{"compound": "MgSi3", "space_group": "P-6m2", "method": "DFT-PBEsol", "remark": "doubtful: it relaxed to a cell whose proportions differ from the given one's by over 8%", "mean atomic volume [Å3/atom]": 16}
{"compound": "InSbSeTe2", "system": "isolated sheet, +1% biaxial strain in its plane", "method": "DFT-PBE", "mean nearest-neighbour distance [Å]": 2.958, "thickness between the outermost atoms [Å]": 6.757, "minimum first-shell coordination distance d_min of Sb [Å]": 3.000, "maximum first-shell Sb–neighbour separation r_max [Å]": 3.036}
{"compound": "SnSi2O6", "space_group": "C222", "system": "+3% biaxial strain in the (100) plane", "method": "DFT-PBE", "conduction-band effective mass [m0]": 0.61}
{"compound": "BaGeO3 (barium germanate)", "space_group": "P63mc", "method": "DFT (LDA)", "remark": "doubtful: it includes the strain energy of another functional's geometry", "energy relative to the P63/mmc phase [meV atom⁻¹]": -2.60}
{"compound": "Ti3C2Si MAX phase", "system": "-0.8% biaxial strain in the (0001) plane", "method": "CHGNet 0.3.0 (machine-learned potential)", "strain energy per atom [meV atom⁻¹]": 0.975, "mean in-plane stress (negative in compression) [GPa]": -1.696}
{"compound": "W3TlO9", "space_group": "P6mm", "system": "-1.2% biaxial strain in the (10-10) plane", "method": "DFT-PBE", "remark": "doubtful", "strain energy per atom [meV atom⁻¹]": 6.405}
{"compound": "TiNbC2", "space_group": "R-3m", "method": "DFT-r2SCAN", "DOS near E_F (about ±0.2 eV) [states/eV per atom]": 0.308, "mean carrier speed at the Fermi energy [10⁵ m/s]": 6.434}
{"compound": "Sr2HfNbO6", "space_group": "P4/mmm", "method": "DFT-r2SCAN", "mean atomic volume [Å3/atom]": 14}
{"compound": "NaCsTe", "space_group": "P4/nmm", "method": "DFT-PBEsol", "calculated lowest direct bandgap [eV]": 1.343}
{"compound": "HfVNbS6", "space_group": "P3m1", "method": "PBE+D3(BJ)", "mean atomic volume [Å3/atom]": 19}
{"compound": "Hg4SSeTe2", "space_group": "P3m1", "method": "MACE-MPA-0 (machine-learned potential)", "incompressibility [GPa]": 38}
{"compound": "α-bismuth selenide", "system": "+1.6% biaxial strain in the (0001) plane, other dimensions held", "method": "PBE+D3(BJ)", "remark": "without LO-TO splitting", "maximum zone-center phonon frequency (no LO-TO splitting) [cm⁻¹]": 172, "measured": "unstrained Bi2Se3 (R-3m): highest zone-centre phonon = 180 cm⁻¹ (bulk A1g(2) mode, cooled in He-flow cryostat, Raman scattering)"}
{"compound": "NiHgF3", "space_group": "Pm-3m", "method": "DFT-PBEsol", "heat of formation [eV atom⁻¹]": -1.2}
{"compound": "L10 FeNi", "space_group": "P4/mmm", "system": "+2% biaxial strain in the (001) plane", "method": "rSCAN", "net magnetization [μ_B/atom]": 1.8, "measured": "unstrained Fe0.5Ni0.5 (alloy, Fm-3m): saturation moment per atom = 1.56 μB (single crystal, 300 K, disordered, volume magnetization)"}
{"compound": "rhombohedral barium titanate", "method": "DFT-r2SCAN", "remark": "doubtful: it includes the strain energy of another functional's geometry", "energy relative to the P4mm phase [meV atom⁻¹]": -1.46}
{"compound": "SrInGa", "space_group": "Pnma", "method": "MACE-MPA-0 (machine-learned potential)", "remark": "without LO-TO splitting", "maximum zone-center phonon frequency (no LO-TO splitting) [cm⁻¹]": 159}
{"compound": "AgAuSc2O4", "space_group": "P-6m2", "method": "MACE-MPA-0 (machine-learned potential)", "lowest zone-center optical phonon frequency (negative if imaginary) [cm⁻¹]": 43.02}
{"compound": "SnMoS4", "space_group": "P-6m2", "method": "DFT (LDA)", "mean atomic volume [Å3/atom]": 19}
{"compound": "Cu2GeSe3 (copper germanium selenide)", "space_group": "Cc", "method": "DFT-PBEsol", "mean atomic volume [Å3/atom]": 21, "measured": "volume = 21.48 Å³/atom (293 K, diffraction)"}
{"compound": "CoNiSi4", "space_group": "R-3m", "system": "+2% biaxial strain in the (0001) plane", "method": "PET-OMat-S (machine-learned potential)", "mean atomic volume [Å3/atom]": 13}
{"compound": "PbSiGe2", "space_group": "R3m", "system": "-3% uniaxial strain along [1-100], other dimensions held", "method": "PW91", "DOS near E_F (about ±0.2 eV) [states/eV per atom]": 0.158, "mean carrier speed at the Fermi energy [10⁵ m/s]": 6.468, "strain energy per atom [meV atom⁻¹]": 6.740, "uniaxial stress (+ tensile, − compressive) [GPa]": -2.617}
{"compound": "InGaSe2", "system": "isolated sheet", "method": "DFT-PBEsol", "remark": "without LO-TO splitting", "maximum zone-center phonon frequency (no LO-TO splitting) [cm⁻¹]": 273}
{"compound": "Li2CoTiO4", "space_group": "P1", "system": "Cm order", "method": "DFT-HSE06", "largest atomic spin magnetic moment [Bohr magnetons]": 2.588}
{"compound": "SnSi3O8", "space_group": "C2/m", "system": "-2% uniaxial strain along [010]", "method": "DFT-PBE", "maximum first-shell Sn–neighbour separation r_max [Å]": 2.075, "average strain perpendicular to the loading direction [%]": 0.703}
{"compound": "GeSiN2O", "space_group": "Cm", "system": "+1.5% uniaxial strain along [100], other dimensions held", "method": "DFT-PBEsol", "conduction-band effective mass [m0]": 0.45}
{"compound": "Zr3TiPt4Si4", "space_group": "Pm", "method": "DFT-r2SCAN", "minimum first-shell coordination distance d_min of Pt [Å]": 2.424, "maximum first-shell Pt–neighbour separation r_max [Å]": 3.061}
{"compound": "NaBiHf2O6", "space_group": "P4/mmm", "method": "DFT-PBEsol", "remark": "doubtful", "hole effective mass (harmonic mean over directions) [m0]": 1.622}
{"compound": "AgCrS2 (silver chromium disulfide)", "space_group": "R3m", "method": "DFT-PBE", "net magnetization [μ_B/atom]": 0.8}
{"compound": "YPbPI2", "space_group": "P-6m2", "system": "at 2 GPa", "method": "PET-OMAD-S+D3(BJ) (machine-learned potential)", "mean atomic volume [Å3/atom]": 36}
{"compound": "SnAl3", "space_group": "Cmmm", "method": "DFT-r2SCAN", "remark": "doubtful", "mean carrier speed at the Fermi energy [10⁵ m/s]": 11.84}
{"compound": "D022 VPd3", "system": "-2.4% biaxial strain in the (001) plane", "method": "revPBE", "net magnetization [μ_B/atom]": 0.2}
{"compound": "Hf2TiSnO8", "space_group": "P-42m", "method": "MACE-MPA-0 (machine-learned potential)", "remark": "without LO-TO splitting", "maximum zone-center phonon frequency (no LO-TO splitting) [cm⁻¹]": 713}